First-principles data

According to r2SCAN, ordered Pd₇Ga₀.₅Al₀.₅ (P4/mmm, tetragonal) has a V/N of 14.7 Å3/atom. At the r2SCAN level, YMgNi (Pmma, orthorhombic) shows a V/N of 20.4 Å3/atom. According to r²SCAN+rVV10, Bi₄O₄ICl₃ (P4mm, tetragonal) has a V/N of 20.1 Å3/atom. At the r2SCAN level, Zr6RuAs2 (P-62m) shows a V/N of 19.9 Å3/atom. At the r2SCAN level, Y2Pt8Sb (Amm2) shows a V/N of 19.2 Å3/atom. According to r2SCAN, GeSe (Pmmn) has a V/N of 23.7 Å3/atom. As measured, GeSe (Pnma) has a volume of 22.91 Å³/atom (diffraction). According to r2SCAN, HfNb₂Sn (P4/mmm, tetragonal) has a V/N of 19.6 Å3/atom. According to r2SCAN, Sr₂Rh₃Cu (R3̄m, rhombohedral) has a V/N of 18.8 Å3/atom. According to r²SCAN+rVV10, FrK2Au3Sb2 (R-3m) has a V/N of 31.6 Å3/atom. At the r2SCAN level, LaB₁₂H₁₂ (P31c, trigonal) shows a V/N of 9.8 Å3/atom. According to r²SCAN+rVV10, C₁₈H₁₁F₅ (P1̄, triclinic) has a V/N of 9.8 Å3/atom. According to r2SCAN, Sc₃Ni₆Zn₂ (Im3̄m, cubic) has a V/N of 14.2 Å3/atom. According to r2SCAN, TlBiF6 (P-31c) has a V/N of 17.3 Å3/atom. According to r²SCAN+rVV10, C₁₅H₁₂ClF₂N₃O₃ (P1̄, triclinic) has a V/N of 9.3 Å3/atom. According to r2SCAN, ZrRuPdIn (F4̄3m, cubic) has a V/N of 17.3 Å3/atom. At the r2SCAN level, BiIn2RuO8 (Cmmm) shows a V/N of 12.6 Å3/atom.